Within r²SCAN+D3(BJ), AsGeSe (Pnna) is found to have a volume of 25.6 Å³/atom. Experimentally, it has a volume of 24.94 Å³/atom (diffraction). Within GFN1-xTB (tight binding), CN4Si2 (Aea2) (uniaxial [010] strain of +1%) is found to have a volume of 14.3 Å³/atom.